Simulation summary

1. Fr2Ag2ZrTe4 in C222: r2SCAN+rVV10 volume per atom 37.1 Å3/atom
2. MgZr3PdPt2In2 in Amm2: r2SCAN meta-GGA volume per atom 19.3 Å3/atom
3. Y2MoMnSi2C in Cm: r2SCAN meta-GGA volume per atom 16.9 Å3/atom
4. C2H8ClN5O in P-1: r2SCAN+rVV10 volume per atom 9.2 Å3/atom; vs expt.: volume = 9.67 Å³/atom (120 K, diffraction)
5. Sr5La in Amm2: r2SCAN meta-GGA volume per atom 53.0 Å3/atom
6. ZnCrF5 in C2/c: r2SCAN+U volume per atom 12.1 Å3/atom
7. C22H26CuF6N6O2Si in P-1: r2SCAN+rVV10 volume per atom 9.1 Å3/atom
8. CaSe2O6 in P2_1/c: r2SCAN meta-GGA volume per atom 16.8 Å3/atom
9. SrSn in Pnma: r2SCAN meta-GGA volume per atom 34.8 Å3/atom; vs expt.: SrSn (Cmcm): volume = 34.25 Å³/atom (diffraction)
10. GeO in I4/m: r2SCAN+rVV10 volume per atom 17.0 Å3/atom
11. Sc2HfZr3N6 in C2/m: r2SCAN meta-GGA volume per atom 11.7 Å3/atom
12. Nb6VIn in Pm-3: r2SCAN meta-GGA volume per atom 18.0 Å3/atom
13. Li2CuO2 in C2/m: r2SCAN+U volume per atom 9.1 Å3/atom; vs expt.: Li2CuO2 (Immm): volume = 9.80 Å³/atom (diffraction)
14. Ca3Cu4Sn4 in Immm: r2SCAN meta-GGA volume per atom 21.4 Å3/atom
15. AgCrHfS4 in Cm: r2SCAN meta-GGA volume per atom 20.3 Å3/atom
16. Sc4Ni2IrCu in R-3m: r2SCAN meta-GGA volume per atom 16.2 Å3/atom